GeSe3 in P21/m
functional: vdW-DF2
calculated lowest direct bandgap: 0.359 eV

Mg$_{2}$SnSiN$_{4}$ in I$\bar{4}$2m, tetragonal, [001] axis strained uniaxially by +0.5%
functional: BLYP+D3(BJ)
calculated lowest direct bandgap: 2.131 eV

C6Cl4S6Ru2 in C2/m, at 2 GPa
functional: r²SCAN+rVV10+SOC
calculated lowest direct bandgap: 2.188 eV

C$_{6}$H$_{3}$I$_{3}$ in P2$_{1}$2$_{1}$2$_{1}$, orthorhombic, under 6 GPa pressure
functional: DSH
calculated lowest direct bandgap: 3.950 eV

Ca$_{2}$SnO$_{4}$ in I4/mmm, tetragonal, under 16 GPa pressure
functional: HSE
calculated lowest direct bandgap: 5.977 eV
Hill-averaged shear modulus G$_{H}$: 91.05 GPa
Young's modulus (Voigt–Reuss–Hill average): 237.6 GPa
elastic stiffness c12: 86.67 GPa
elastic stiffness c13: 130.8 GPa
elastic stiffness c33: 372.2 GPa
experimental value: Ca2SnO4 (Pbam) at ambient pressure: band gap = 5.05 eV

CH4 in I-43m
functional: mBJ
calculated lowest direct bandgap: 12.31 eV

Al$_{3}$N$_{2}$As in Cmc2$_{1}$, orthorhombic
functional: HSE
calculated lowest direct bandgap: 3.005 eV
hole eff. mass (directional harmonic avg.): 0.869 m₀

Y$_{3}$Ta$_{2}$N$_{5}$O$_{2}$ in I4/mmm, tetragonal
functional: HSE
calculated lowest direct bandgap: 1.402 eV

NaLiScSbS$_{4}$ in P2/m, monoclinic
functional: HSE
calculated lowest direct bandgap: 2.341 eV

Mg2YTaO6 in R3
functional: TASK
calculated lowest direct bandgap: 5.624 eV

NaC$_{9}$H$_{7}$O$_{7}$ in P$\bar{1}$, triclinic, -1.5% [001] uniaxial strain, lateral dimensions fixed
functional: HSE
calculated lowest direct bandgap: 4.477 eV

Rb$_{2}$AuCuTe$_{2}$ in C2/m, monoclinic
functional: HSE
calculated lowest direct bandgap: 2.391 eV

Sr$_{3}$SnH$_{2}$ in Cmcm, orthorhombic
functional: ωB97X
calculated lowest direct bandgap: 4.070 eV

C6H4F8N2O6 in P-1, +1.6% biaxial strain in the (100) plane, other dimensions held
functional: GW (G₀W₀@HSE06)
calculated lowest direct bandgap: 9.825 eV

SrPdSb$_{2}$O$_{6}$ in R3, rhombohedral
functional: rSCAN
calculated lowest direct bandgap: 0.880 eV

GeSc$_{2}$Te$_{4}$ in I$\bar{4}$, tetragonal, constrained to the GeIn$_{2}$Te$_{4}$ lattice
functional: LDA
calculated lowest direct bandgap: 1.003 eV

Zn$_{2}$TiO$_{4}$ in P4$_{3}$22, tetragonal, (001) biaxial strain, ε = +0.75%
functional: HSE
calculated lowest direct bandgap: 4.252 eV
elastic strain energy: 0.646 meV per atom
average in-plane stress (σ$_{xx}$ + σ$_{yy}$)/2 (tensile > 0): 1.514 GPa
experimental value: unstrained Zn2TiO4 (cubic inverse spinel, Fd-3m): optical gap = 3.56 eV (direct Tauc plot, phase assigned within multiphase powder, diffuse reflectance Tauc plot)

C$_{4}$H$_{8}$N$_{12}$O$_{6}$ in P2$_{1}$/c, monoclinic
functional: HSE06+D3(BJ)
calculated lowest direct bandgap: 3.146 eV

Ba$_{3}$As$_{2}$N in P$\bar{6}$2m, hexagonal
functional: SCAN
calculated lowest direct bandgap: 0.353 eV

BaMgYTaO$_{6}$ in F$\bar{4}$3m, cubic
functional: BEEF-vdW
calculated lowest direct bandgap: 3.043 eV

hexagonal CdS, [1$\bar{1}$00] axis strained uniaxially by -0.5%
functional: GGA-PBEsol
calculated lowest direct bandgap: 1.072 eV
experimental value: unstrained CdS (P63mc): band gap = 2.42 eV

Hg$_{2}$Zn$_{3}$SSe$_{4}$ in R3m, rhombohedral
functional: HSE
calculated lowest direct bandgap: 0.929 eV

ordered Sc$_{0.25}$Al$_{0.75}$N in R3m, rhombohedral, constrained to the GaAl$_{3}$N$_{4}$ lattice
functional: LAK
calculated lowest direct bandgap: 3.916 eV

BaAl$_{2}$ZrO$_{6}$ in P2$_{1}$/c, monoclinic, under 10 GPa pressure
functional: r²SCAN+rVV10
calculated lowest direct bandgap: 4.607 eV

IF$_{5}$ in Cmc2$_{1}$, orthorhombic, under 4 GPa pressure
functional: GW (G₀W₀@r²SCAN)
calculated lowest direct bandgap: 8.030 eV

In$_{4}$PAsSb$_{2}$ in Aem2, orthorhombic, under 1 GPa pressure
functional: r²SCANh
calculated lowest direct bandgap: 0.595 eV

AlSeF in P-1, on the lattice of AlTeF
functional: HSE06+D3(BJ)
calculated lowest direct bandgap: 3.818 eV

beta-KrF2 in P42/mnm, at 8 GPa
functional: r²SCAN+rVV10
calculated lowest direct bandgap: 3.289 eV

GaAl3N4 in C2/m
functional: TASK
calculated lowest direct bandgap: 5.410 eV
experimental value: GaAl3N4 (alloy, P63mc): band gap = 5.2 eV (film, doped, 295 K, photoluminescence)

C$_{12}$H$_{12}$N$_{2}$O$_{2}$ in P$\bar{1}$, triclinic, under 3 GPa pressure
functional: HISS+SOC
calculated lowest direct bandgap: 0.776 eV

W$_{2}$S$_{2}$SeTe in P3m1, trigonal, (0001) biaxial strain, ε = -3%
functional: GW (G₀W₀@LDA)
calculated lowest direct bandgap: 1.741 eV

Pt2NiPdO8 in P-1
functional: rVV10
calculated lowest direct bandgap: 0.487 eV